1. monoclinic molybdenum ditelluride: vdW-DF3-opt2 formation energy -0.24 eV/atom [measured: formation enthalpy = -84 kJ/mol (powder, 298.15 K, quoted from O'Hare and Hope)]
2. Pt2Se3 (R-3m): r2SCAN+rVV10 formation energy -0.40 eV/atom
3. LiCdIn2 (P4/mmm): r²SCAN formation energy -0.19 eV/atom
4. PbS5 (P21/m): optB86b-vdW formation energy -0.14 eV/atom
5. Ba3SnS (Cmcm): r²SCAN formation energy -1.33 eV/atom
6. Sr4In3Ga4Al3Ge13 (P-43n): r²SCAN formation energy -0.30 eV/atom
7. Ba2TiPoO6 (R3): HSE06 formation energy -2.47 eV/atom
8. BeB2CN4 (Cm): rev-vdW-DF2 formation energy -0.90 eV/atom
9. Pb2AsS (R-3m): r2SCAN+rVV10 formation energy -0.26 eV/atom
10. MgNiGe (P4/nmm): GGA-PBEsol formation energy -0.37 eV/atom
11. IrTaO4 (I41md): r2SCANh formation energy -2.10 eV/atom
12. VMnRuOs (F-43m): r²SCAN formation energy -0.27 eV/atom
13. Hf2ZrB4N (R-3m): r²SCAN formation energy -1.25 eV/atom
14. PrEu2TaO6 (P21/c): HSE06 formation energy -3.14 eV/atom
15. Y4Sb3O12(AsO4) (C2): r²SCAN formation energy -2.58 eV/atom
16. Ge3SiO8 (P32): r²SCAN formation energy -2.07 eV/atom
17. TaVO5 (Pnma): r2SCAN+D4 formation energy -2.85 eV/atom
18. CsAgCuNbTe4 (Ama2): r2SCAN+rVV10 formation energy -0.57 eV/atom
19. Ba9Sn5Br16 (Pmn21): r²SCAN formation energy -2.08 eV/atom
20. NaInCl2 (R-3m): r2SCAN+rVV10 formation energy -1.52 eV/atom
21. tetragonal PbVO3: r2SCANh formation energy -2.18 eV/atom
22. Ra2LuTaO6 (R-3m): PBE0 formation energy -3.19 eV/atom
23. Li5Zr5Os4AlSn5 (I-4): r2SCANh formation energy -0.48 eV/atom
24. ScTeCl (Pmmn): optB86b-vdW formation energy -1.71 eV/atom